Calculations on Bi₄CdTe₇ [No. 164] with AMSET without the carriers' screening of phonons (r2SCAN's bands fitted to HSE06's, with spin-orbit coupling) yield a Fröhlich scattering rate for holes in the pristine material at 600 K of 92.9 per ps. With r2SCAN, we obtain for C14 MgCo₂ [No. 194] an average interband ε2 from 800 to 2500 nm of 34.1, a mean absorption cross section per unit volume of a small sphere in water at wavelengths from 700 to 1350 nm of 4.4 μm² per μm³ and a mean absorption cross section per unit volume of a small sphere in water at wavelengths from 400 to 700 nm of 18.0 μm² per μm³. With HSE06, we obtain for ordered Cd₀.₂Zn₀.₈Se [No. 82] a calculated energy gap of 2.2 eV. In the lab, Cd0.2Zn0.8Se (alloy, zincblende, F-43m) shows a band gap of 2.37 eV (film, 300 K, spectroscopic ellipsometry). Calculations on the (331) face of double perovskite Ba₂MnMoO₆ with r2SCAN+U (remark: may be polar) yield a surface energy per unit area of 1.1 J/m². With r2SCAN, we obtain for the (010) face of HfAsSe [No. 71] a WF of 5.0 eV. Calculations on CdC₆O₂N₁₀H₈ [No. 43] with HSE06 yield a calculated energy gap of 5.7 eV. With r2SCAN, we obtain for LiPd6In8 [R-3] a formation energy of -0.6 eV atom⁻¹. Calculations on TiRhAl₅ [No. 123] with r2SCAN yield a volume of 16 Å^3/atom. Calculations on Co₂VAl [No. 225] with r2SCAN, from the optical spectrum yield an ωp,intra of 2.75 eV. With Meep, on r2SCAN+U with the gap of HSE06, we obtain for NaV₂O₄ [No. 15] a polarization extinction ratio (PER) of the wire grid at 365 nm of 0.5 dB and a TM transmittance of the wire-grid polarizer at 365 nm of 94 %. Calculations on ordered Mg₀.₈Zn₀.₂Se [No. 160] with r2SCAN with the gap of HSE06, with independent particles yield an Im(ñ) of the film at 633 nm of 0.00 and a film RI at 633 nm of 2.23. With HSE06, we obtain for AgGa₃As₂Te₂ [No. 115] a calculated minimum direct energy gap of 0.76 eV and a calculated band gap with SOC of 0.60 eV. Calculations on ilmenite-type CdTiO₃ with Boltzmann equation in r2SCAN yield a fraction of the phonon thermal conductivity carried by interband tunneling at 300 K (r2SCAN BTE) of 6.77 %, a κph anisotropy ratio (max/min, 300 K, r2SCAN-BTE) of 1.16, a lattice thermal conductivity along the least conductive direction at 300 K (BTE, r2SCAN) of 5.57 W/m-K, a mean relative spectral width of the phonon modes at 300 K from Boltzmann transport theory at the r²SCAN level of 2.88 % and a mean phonon thermal conductivity at 300 K calculated with the r2SCAN functional of 6.2 W/m-K. Calculations on Ca₄ZnO₅ [No. 79] with r2SCAN, of the electrons alone, at long wavelengths yield a birefringence of 0.010 and a RI of 1.943. Calculations on ScAuGe [P63mc] with r2SCAN yield a bulk modulus B of 112 GPa. Calculations on In₂GeSe [No. 122] with G0W0 with the Wannier-Mott model (from r2SCAN) (remark: with the binding by the Wannier-Mott model) yield a calculated optical bandgap at the G0W0/BSE level of 0.31 eV and a G0W0-BSE energy of the first direct exciton of 0.31 eV.